DFT results

K4Ba4As3P [P-43m] / PBEsol / calculated VBM–CBM gap: 0.93 eV
bismuth orthotantalate (BiTaO4) [I4_1/a] / HISS+SOC / calculated smallest direct gap: 4.660 eV [experiment: BiTaO4 (P-1): band gap = 2.77 eV (powder, UV-visible diffuse reflectance)]